First-principles data

1. tetragonal Pt5ZnTe (P4/mmm, no. 123): r2SCAN unscreened plasma energy of free electrons 2.55 eV, least unscreened plasma energy over polarisations 2.41 eV, lowest plasmon 22.96 eV, plasmonic quality −ε1/ε2 at 633 nm 0.50, sunlight absorbed by an opaque piece 31 %, daylight through a 10 nm film 15 %
2. rhombohedral Tb7MnI12 (R-3, no. 148): r²SCAN+rVV10 shifted to the HSE06 gap (remark: 4f levels left out) calculated onset above band gap 0.08 eV, onset of direct absorption at 10 per μm 1.17 eV, direct absorption at 589 nm 7.7 per μm, efficiency of an ideal solar cell 0.5 μm thick by direct absorption 21.9 %
3. rhombohedral Ca2PbNpO6 (R3, no. 146): r²SCAN+U volume 15.6 Å³/atom
4. hexagonal Cs3Zr2I9 (P63/mmc, no. 194): r²SCAN with spin–orbit coupling valence spin splitting 0.00 meV, valence spin splitting coefficient α 0.00 eV Å, conduction spin splitting 0.00 meV, conduction spin splitting coefficient α 0.00 eV Å
5. tetragonal VCoNiGa (I-4m2, no. 119): r2SCAN absorption of a small sphere in water (400 to 700 nm) 7.9 μm²/μm³, absorption of a small sphere in water (700 to 1350 nm) 2.9 μm²/μm³
6. rhombohedral KBa3IrO6 (R-3c, no. 167): r2SCAN field gradient Vzz (K) -7.27 ×10²¹ V/m², field gradient's asymmetry (K) 0.00, quadrupole coupling size (K) 10.6 MHz, highest NQR line (K) 5.30 MHz, field gradient Vzz (Ba) -18.5 ×10²¹ V/m², field gradient's asymmetry (Ba) 0.15
7. δ′-NbN (P63/mmc, no. 194): r2SCAN shear modulus 213 GPa, Young's modulus 527 GPa, Poisson ratio 0.24, density 8.33 g/cm³, hydrostatic bulk modulus 334 GPa, universal anisotropy index 0.04; vs experimental value: NbN (hexagonal epsilon, P63/mmc): bulk modulus = 373 GPa (ceramic, 300 K, ultrasonic measurements); NbN (hexagonal epsilon-NbN, P63/mmc): shear modulus = 200.5 GPa (ceramic, 300 K, ultrasonic interferometry), Poisson's ratio = 0.272 (ceramic, 300 K, ultrasonic interferometry); NbN (hexagonal): Young's modulus = 480 GPa; NbN (δ, cubic, B1 (rock-salt), Fm-3m): density = 8.47 g/cm³ (calculated from X-ray lattice constants)
8. tetragonal La2Pt3AlGe4 (P-4m2, no. 115): r2SCAN nearest neighbours (Pt–Ge) 2.49 Å, nearest neighbours (Al–Ge) 2.61 Å, nearest neighbours (La–Ge) 3.28 Å